First-principles data

TiVB4 (P6/mmm) | r2SCAN | cell volume per atom 8.1 Å³ per atom
calcite-type scandium borate (R-3c) | r2SCAN+rVV10 | cell volume per atom 9.9 Å³ per atom [experiment: volume = 9.93 Å³/atom (diffraction)]